DFT results

MnFeF₆ [R3̄] by PBEsol (remark: not the ground state) => cell volume per atom 14 Å³ per atom
CaInSn [P63/mmc] by PET-OMat-S (machine-learned potential) => cell volume per atom 28 Å³ per atom
InAl₂P₂As [Imm2] by LDA => cell volume per atom 22 Å³ per atom
Mg₂BeZn₂Te₅ [I4̄m2], uniaxial [110] strain of -2.4% by r²SCAN => cell volume per atom 29 Å³ per atom
CdGa4Sb4Se [Cm] by PBEsol (remark: doubtful: it relaxed to a cell whose proportions differ from the given one's by over 8%) => cell volume per atom 29 Å³ per atom
BiSe2 [C2/m] by PET-MAD-S 1.6+D3(BJ) (machine-learned potential) => cell volume per atom 28 Å³ per atom
Lu₂SnO [P4/nmm], uniaxial [110] strain of +4.5% by PBEsol => cell volume per atom 21 Å³ per atom
CdCuZn2O4 [P2/m], at 12 GPa by r²SCAN => cell volume per atom 10 Å³ per atom
Ca₂CrN₃ [P1̄] by LDA => cell volume per atom 13 Å³ per atom; vs experimental value: volume = 13.78 Å³/atom (173 K, diffraction)
Rb₂VCl₂Br₄ [I4/mmm], parallel spins by r²SCAN => cell volume per atom 31 Å³ per atom
ordered GaP₀.₂As₀.₆Sb₀.₂ [Imm2] by r²SCAN => cell volume per atom 23 Å³ per atom
In₃Bi₃Te₅Se [Cm] by HISS => cell volume per atom 34 Å³ per atom